Formula & Symmetry & System & Functional & Remark & Calculated band gap [eV] & experiment \\
\hline
HfSn$_{2}$S$_{5}$Se & #8 & at 1 gigapascals & HSE06 & - & 1.36 & - \\
TiSe3 & Cmcm & - & HSE06+D3(BJ) & doubtful & 0.40 & - \\
ScZn$_{5}$ & #191 & - & AM05 & - & 0.00 & - \\
AlSBr & #160 & - & HSE06+D3 & - & 3.57 & - \\
NbVO$_{5}$ & #129 & - & DD-PBE0 & - & 3.19 & - \\
In$_{6}$AlSb$_{7}$ & #146 & - & evGW@r²SCAN & - & 0.37 & - \\
KLuS2 & R-3m & - & DSH & - & 4.08 & optical gap = 4.03 eV (at room temperature, by photoluminescence excitation, on Eu-doped single-crystalline platelets) \\
Sn2PbTe3 & C2/c & - & B3PW91 & - & 0.91 & - \\
NbCrPt6 & P-6m2 & - & HSE06 & - & 0.00 & - \\
ordered Mg$_{0.5}$Cd$_{0.5}$Te & #31 & - & HSE06 & - & 2.29 & - \\
CdTeMoO$_{6}$ & #113 & under uniaxial strain of +3% in the [110] direction, other dimensions fixed & HSE06 & - & 4.34 & unstrained CdTeMoO6 (tetragonal, P-421m): band gap = 3.59 eV \\
Mn$_{2}$CoZnC & #123 & - & LDA & - & 0.00 & - \\
Ti$_{4}$Co$_{3}$IrAs$_{4}$ & #215 & - & RS-DDH & - & 1.18 & - \\
CsNbO$_{3}$ & #160 & - & MN15 & - & 6.42 & - \\
TlSe-type InTe & - & under uniaxial strain of +2.4% in the [001] direction, other dimensions fixed & rev-vdW-DF2 & - & 0.00 & unstrained InTe (I4/mcm): band gap = 0.22 eV (polycrystal, optical absorption) \\
ordered Hg$_{0.75}$Zn$_{0.25}$S$_{0.25}$Te$_{0.75}$ & #160 & +5.4% [11-20]/[0001] shear strain & evGW@r²SCAN & doubtful: the cell may not be fully relaxed & 0.42 & - \\